Computed values

Compound	Space group	System	Theory	Remark	Result	measured
HgMg₂SeTe₂	No. 119	biaxially strained by +1.2% in the (001) plane	PBEsol	-	volume per atom 31 Å³ per atom	-
YTaO₄ (yttrium orthotantalate)	No. 115	-	HSE06@PBE	-	computed smallest direct gap 4.770 eV	YTaO4 (C2/c): optical gap = 5.0 eV (single crystal, absorption edge from Tauc plots of polarized transmittance)
Ca₄O₆Pt	No. 167	-	HSE06@PBE	-	computed band gap 4.2 eV	-
BaCdO₄V	No. 107	-	PBEsol	-	mean density of states in a window of roughly ±0.2 eV centred on EF 0.394 states/eV per atom; spin polarisation in the vicinity of the Fermi level 79.32 %; largest local magnetic moment (spin contribution) 0.840 Bohr magnetons	-
zinc-blende CdS	F-43m	at 6 GPa	PBEsol	-	volume per atom 23 Å³ per atom	CdS (F-43m) at ambient pressure: volume = 24.81 Å³/atom (diffraction)
Al₂Os	No. 139	(001) in-plane biaxial strain of +1.6%, no out-of-plane cell relaxation	PBE	-	E(ε) − E(0) 9.633 meV per atom; average in-plane stress (tensile positive) 6.640 GPa	-
AlB₃N₄	No. 44	at 3 GPa	rev-vdW-DF2	-	computed band gap 2.2 eV	-
CdMnSSe	No. 160	biaxially strained by -2% in the (0001) plane	SevenNet-0 (machine-learned potential)	-	volume per atom 20 Å³ per atom	-
NbTiO4	P21/c	-	PBE	doubtful: it includes the strain energy of another functional's geometry	E_f -2.7 eV atom⁻¹	-
face-centered cubic elemental tin	-	-	PBEsol	-	mean density of states in a window of roughly ±0.2 eV centred on EF 0.528 states/eV per atom; average Fermi velocity 15.11 10⁵ m/s; E − E(diamond structure) 15.13 meV per atom	-
CoCu	No. 221	-	EAM (force field)	-	volume per atom 12 Å³ per atom	-
hexagonal trisodium phosphide	No. 194	constrained to the Na₃As lattice	SevenNet-0 (machine-learned potential)	without LO-TO splitting	top zone-centre optical mode 204 1/cm	-
Cd₂HgMgTe₄	No. 8	-	PBE	-	volume per atom 36 Å³ per atom	-
HfZr4WN6	Pm	-	PBEsol	-	E_f -1.7 eV atom⁻¹	-
Al₃AuHf₂	No. 166	-	vdW-DF-cx	-	computed band gap 0.0 eV	-
Au₂Na₂SeTe	No. 99	at 0.5 GPa	PET-MAD-S 1.6 (machine-learned potential)	without LO-TO splitting	top zone-centre optical mode 168 1/cm	-
Ba2CaMoO6	I4/m	-	HSE06@PBE	-	computed band gap 4.1 eV	-
InBr₃ (indium tribromide)	No. 167	-	PBE+D3(BJ)	-	directionally averaged hole effective mass (harmonic mean) 0.663 m_e	-
BiSn	Fm-3m	-1% uniaxial strain along [110]	RPBE	-	E(ε) − E(0) 0.138 meV per atom; σ (uniaxial, tension positive) -0.172 GPa	-
Cu₂GaInO₄	No. 164	-	PBEsol0	-	computed smallest direct gap 3.687 eV	-
Se₈Ti₃Zr	No. 115	-	MS2	-	mean density of states in a window of roughly ±0.4 eV centred on EF 0.321 states/eV per atom	-
Mo₃S₈W	No. 44	biaxially strained by +1.5% in the (010) plane	PBE+D3(BJ)	-	volume per atom 18 Å³ per atom	-
ZrTe₂ (zirconium(IV) telluride)	-	2D slab	PBEsol	-	length of lattice vector a 3.866 Å; mean NN distance 2.877 Å; vertical height h between the lowest and highest atoms 3.630 Å; minimum first-shell distance around Te 2.877 Å; d_max from Te to its first coordination shell 2.877 Å	-
WMo	Cmmm	+4.5% shear strain between [100] and [001]	r²SCAN+SOC	-	mean density of states in a window of roughly ±0.2 eV centred on EF 0.462 states/eV per atom	-